With LC-ωPBE, we obtain for HfSn2S2Se4 (space group Cm) (+2.4% uniaxial strain along [010]) a calculated band gap of 5.82 eV.
With r2SCAN+rVV10, we obtain for Se1 Ti1 (space group Pnma) a calculated band gap of 0.00 eV.
Calculations on Mg4ZnSeTe4 (space group Cm) (+2.25% biaxial strain in the (001) plane) with DFT (PBEsol) yield a calculated band gap of 1.83 eV.
With DFT (r2SCAN), we obtain for Hf4Mn2Ir4NiPtAl4 (space group I-42m) a calculated band gap of 0.00 eV.
With DFT (PBEsol), we obtain for Ag1 Fe1 Se4 Sn1 (space group Imma) (-1% biaxial strain in the (001) plane) a calculated band gap of 0.00 eV.
With revM11, we obtain for Rb3 Se1 Ta1 Te3 (space group R3m) (on the lattice of K3TaSeTe3) a calculated band gap of 6.34 eV.
With HSE06+D3(BJ), we obtain for Pt2 S5 Se1 Ti1 (space group Cm) (+0.75% uniaxial strain along [100]) a calculated band gap of 1.36 eV.
With DFT (LDA), we obtain for Mo1 Nb3 Se2 Te6 (space group P3m1) (-0.5% uniaxial strain along [1-100]) a calculated band gap of 0.00 eV.
Calculations on Ga2 Mg2 S5 (space group P-3m1) (-1% biaxial strain in the (0001) plane) with DFT (LDA) yield a calculated band gap of 1.25 eV.
Calculations on As1 Cu4 N7 (space group R3) with vdW-DF-C09 yield a calculated band gap of 0.00 eV.
Calculations on InBi (space group P-6m2) with HISS+SOC yield a calculated band gap of 0.00 eV.
With hybrid DFT (HSE06), we obtain for Au1 Se3 Th1 Tl1 (space group Cmcm) a calculated band gap of 2.24 eV.
With hybrid DFT (HSE06), we obtain for Ba1 Bi1 Mg1 O6 Ta1 (space group F-43m) a calculated band gap of 2.56 eV.
Calculations on Al1 O3 Si1 (space group P-31m) (+1.5% biaxial strain in the (0001) plane, other dimensions held) with GW (G0W0@r2SCAN) yield a calculated band gap of 7.94 eV.
Calculations on Mo2B (space group P-31m) with DFT (LDA) yield a calculated band gap of 0.00 eV. Experiment gives Mo2B (I4/mcm) a band gap of 0 eV (a metal, no gap).
With hybrid DFT (HSE06), we obtain for Cd1 Pb1 Se2 (space group P4/mmm) (on the lattice of PbHgSe2) a calculated band gap of 0.00 eV.
With hybrid DFT (HSE06), we obtain for TiMoN2 (space group P4/mmm) a calculated band gap of 0.00 eV.
Calculations on Ge7 S2 Se1 Te4 (space group R3m) (+1.6% biaxial strain in the (0001) plane) with DFT (PBEsol) yield a calculated band gap of 0.34 eV.
With DFT (r2SCAN), we obtain for Ag5 Sn4 (space group I4/mmm) a calculated band gap of 0.00 eV.
With hybrid DFT (HSE06), we obtain for Pb3SnSe4 (space group C2/m) (at 3 GPa) a calculated band gap of 0.25 eV.
Calculations on In3 Pu1 (space group P4/mmm) (+2.4% biaxial strain in the (001) plane) with WC (remark: not the ground state) yield a calculated band gap of 0.00 eV.
With r2SCAN+SOC, we obtain for Ni4Au2CuAgPb8 (space group C2/m) a calculated band gap of 0.00 eV.
Calculations on Cu5 Ta3 (space group P4/mmm) with DFT (r2SCAN) yield a calculated band gap of 0.00 eV.
With hybrid DFT (HSE06), we obtain for ordered Mg0.5Zn0.5S0.75Se0.25 (space group R3m) a calculated band gap of 3.10 eV.
Calculations on B1 Fe5 Pb2 (space group I4/mcm) with PBEsol+DMFT yield a calculated band gap of 0.00 eV.
Calculations on alpha-CsReO4 (space group I41/amd) (at 6 GPa) with DFT (LDA) yield a calculated band gap of 4.29 eV.
With HSE06+D3(BJ), we obtain for Cl2 Ge1 La2 (space group R-3m) a calculated band gap of 0.76 eV.
With DFT (r2SCAN), we obtain for MnZnF4 (space group P-1) (remark: not the ground state) a calculated band gap of 1.88 eV.
With N12-SX, we obtain for Au1 Ba1 (space group Pnma) a calculated band gap of 0.00 eV.
With DFT (r2SCAN), we obtain for Ni3 Sn1 Zn2 (space group P-3m1) (+3.6% shear strain between [11-20] and [0001]) a calculated band gap of 0.00 eV.
With hybrid DFT (HSE06), we obtain for MgZrZn (space group P4/nmm) (on the lattice of MgZrAg) a calculated band gap of 0.00 eV.
With DFT (PBEsol), we obtain for ordered Ge0.25Sn0.75S1.75Se0.25 (space group R3m) (on the lattice of HfSn3S7Se) a calculated band gap of 0.64 eV.